{"formula": "rock-salt PbSe", "sg": "Fm-3m", "xc": "HSE06", "calculated direct band gap [eV]": 0.72, "expt.": "smallest direct gap 0.29 eV (rocksalt, 300 K, direct)"}
{"formula": "Ca2MnF6", "sg": "P-3m1, #164", "xc": "HSE06", "calculated direct band gap [eV]": 6.45, "density [g/cm3]": 3.55, "energy relative to the most stable decomposition products [meV per atom]": 28}
{"formula": "CaO", "xc": "HSE06", "calculated direct band gap [eV]": 5.73, "expt.": "smallest direct gap 6.88 eV (NaCl type, single crystal, 2 K, direct gap at X point)"}
{"formula": "LiSrP3O9", "sg": "P-1, #2", "xc": "HSE06", "calculated direct band gap [eV]": 7.74}
{"formula": "double perovskite Ba2InNbO6", "xc": "HSE06", "calculated direct band gap [eV]": 5.17}
{"formula": "Ca2HfO4", "sg": "Pbam", "xc": "HSE06", "calculated direct band gap [eV]": 5.48}
{"formula": "SrCa2Sb2", "sg": "P-3m1, #164", "xc": "HSE06", "calculated direct band gap [eV]": 2.42}
{"formula": "LiMgAs", "sg": "F-43m", "xc": "HSE06", "calculated direct band gap [eV]": 2.50}
{"formula": "Na4P2S6", "sg": "C2/m, #12", "xc": "HSE06", "calculated direct band gap [eV]": 4.19}
{"formula": "CdSc2O4", "sg": "Fd-3m", "xc": "HSE06", "calculated direct band gap [eV]": 4.49, "calculated Eg^SOC [eV]": 4.48}
{"formula": "Ca2H3Br", "sg": "P-3m1, #164", "xc": "HSE06", "calculated direct band gap [eV]": 2.84}
{"formula": "Li6Sn2O7", "sg": "P-1", "xc": "HSE06", "calculated direct band gap [eV]": 4.63}
{"formula": "Al2Te2Se", "sg": "Imm2, #44", "xc": "HSE06", "calculated direct band gap [eV]": 2.70}
{"formula": "Mn5O8", "sg": "C2/m", "xc": "r2SCAN+U", "calculated direct band gap [eV]": 1.53}
{"formula": "SrZn2N2", "sg": "P-3m1, #164", "xc": "HSE06", "calculated direct band gap [eV]": 1.65, "density [g/cm3]": 6.09, "energy relative to the most stable decomposition products [meV per atom]": 5, "expt.": "band gap 1.6 eV (powder)"}
{"formula": "Bi2(SeO3)2(SeO4)", "sg": "C2/c, #15", "xc": "HSE06", "calculated direct band gap [eV]": 5.20, "density [g/cm3]": 5.78, "energy relative to the most stable decomposition products [meV per atom]": -22}